Crystal; Space group; System; Functional; Atomic volume [A^3/atom]; experiment
hexagonal strontium oxide; P6₃/mmc; -; AM05; 20; SrO (Fm-3m): volume 17.18 Å³/atom (diffraction)
monoclinic Mg₂NiN₂; C2/m; -; HSE06; 12; -
chalcopyrite AgGaSe2; I-42d; -; PET-MAD-S 1.6 (machine-learned potential); 25; volume 24.42 Å³/atom (diffraction)
orthorhombic ordered Mo₀.₅W₀.₅N₂; Pmm2; -; MS1; 10; -
orthorhombic Ca₂Au; Cmce; +0.5% uniaxial strain along [100]; r²SCAN+SOC; 34; -
orthorhombic NbRuIrMo; Pmmm; -; r²SCAN; 15; -
tetragonal ZnZr₂Sn; I4/mmm; -; MACE-MPA-0 (machine-learned potential); 20; -
trigonal InGa₃PSb₃; P3m1; +1% uniaxial strain along [0001]; PET-OMat-S (machine-learned potential); 29; -
orthorhombic ordered Sr₀.₅Ca₀.₅Cl₂; Cmmm; -; r²SCAN; 31; -
tetragonal MoAgNi₂; I-4m2; -; r²SCAN; 13; -
monoclinic Sb₃GaS₄Te₂; Cm; -; HISS; 34; -
BaPt; P63/mmc; -; MACE-MPA-0 (machine-learned potential); 32; volume 30.01 Å³/atom (293 K, diffraction)
monoclinic Ga₂Br₄ICl; Cm; -; r²SCAN+D3(BJ); 28; -
CdCl2; I-42d; -; r²SCAN; 30; CdCl2 (R-3m): volume 24.94 Å³/atom (diffraction)
RuAl2; Fddd; +1.5% uniaxial strain along [010]; LDA; 14; -
trigonal ordered Mg₀.₅Cd₀.₅S; P3m1; -; r²SCAN; 24; -
orthorhombic GaAl₄PAs₄; Imm2; at 6 GPa; r²SCAN; 21; -
half-Heusler ZrRuTe; -; -; AM05; 20; -
BaCd2O3; Immm; -; WC; 16; -
B2Al4AsSb5; P3m1; -; PET-OMAD-S (machine-learned potential); 24; -
monoclinic YSeO₃F; P2₁/m; -1.5% uniaxial strain along [100]; r²SCAN; 17; -
trigonal SnZrSSe₃; P3m1; -; rVV10; 26; -
tetragonal Hf₃Zn₂In; P4/mmm; -; OFR2; 18; -
tetragonal Co₅IrNi₂Si₄; I-42m; -; PBEsol; 12; -